Pb3HgSeTe3 (space group Amm2) | LDA | average volume per atom: 30.1 Å³ per atom
AlSc2N3 (space group #12) | r2SCAN | average volume per atom: 10.5 Å³ per atom
PtFe (space group R-3m) | PBE | average volume per atom: 14.1 Å³ per atom [expt.: PtFe (P4/mmm): volume = 13.80 Å³/atom (diffraction)]
In4Ga4AsP3Sb4 (space group #156) | PET-OMat-S+D3(BJ) (machine-learned potential) | average volume per atom: 27.5 Å³ per atom
GeBiSbTe4 (space group #160) | LDA | average volume per atom: 30.4 Å³ per atom
Ca2N (space group R-3m) | PBEsol | average volume per atom: 23.2 Å³ per atom [expt.: volume = 24.02 Å³/atom (298 K, diffraction)]
Cu2ZnZrS4 (space group I-42m) | PBE | average volume per atom: 20.4 Å³ per atom
MnSeO4 (manganese selenate) (space group #63) | CHGNet 0.3.0 (machine-learned potential) | average volume per atom: 13.9 Å³ per atom [expt.: MnSeO4 (Pnma): volume = 13.39 Å³/atom (diffraction)]
Zn2SSe (space group Pmc21) | Stillinger-Weber (force field) | average volume per atom: 21.5 Å³ per atom
Al2GaN3 (space group #8) | PBE+D3 | average volume per atom: 10.9 Å³ per atom
ZnSiSb2 (space group #156) | LDA | average volume per atom: 27.2 Å³ per atom
SnGe7Se5TeS2 (space group #6) | rev-vdW-DF2 | average volume per atom: 23.9 Å³ per atom
Bi2PdPtY2 (space group #160) | PBEsol | average volume per atom: 24.3 Å³ per atom
NiPtSi2 (space group #31) | SevenNet-0 (machine-learned potential) | average volume per atom: 13.8 Å³ per atom
Co5Ni3Ge5Si3 (space group Pm) | PBE | average volume per atom: 12.9 Å³ per atom
Co3Fe (space group #123) | MEAM (force field) | average volume per atom: 11.3 Å³ per atom
Hg2MgS3 (space group #156) | PBEsol | average volume per atom: 24.5 Å³ per atom
NbTaPdSe6 (space group #8) | PBE+D3(BJ) | average volume per atom: 21.2 Å³ per atom
YB4 (yttrium tetraboride) (space group #127) | PET-MAD-S 1.6 (machine-learned potential) | average volume per atom: 10.2 Å³ per atom [expt.: volume = 10.16 Å³/atom (diffraction)]
FeOCl-type titanium nitride bromide | LDA | average volume per atom: 17.3 Å³ per atom [expt.: volume = 18.26 Å³/atom (diffraction)]
BN (boron nitride) (space group #187) | rev-vdW-DF2 | average volume per atom: 8.9 Å³ per atom [expt.: BN (F-43m): volume = 5.91 Å³/atom (diffraction)]
AgInSe2 (space group P4/nmm) | PET-MAD-S 1.6 (machine-learned potential) | average volume per atom: 23.0 Å³ per atom [expt.: AgInSe2 (I-42d): volume = 27.27 Å³/atom (diffraction)]
B1 lead sulfide | SCAN | average volume per atom: 26.5 Å³ per atom [expt.: volume = 25.98 Å³/atom (200 K, diffraction)]
In9Ni2K (space group #191) | PBEsol | average volume per atom: 23.4 Å³ per atom [expt.: volume = 23.64 Å³/atom (293 K, diffraction)]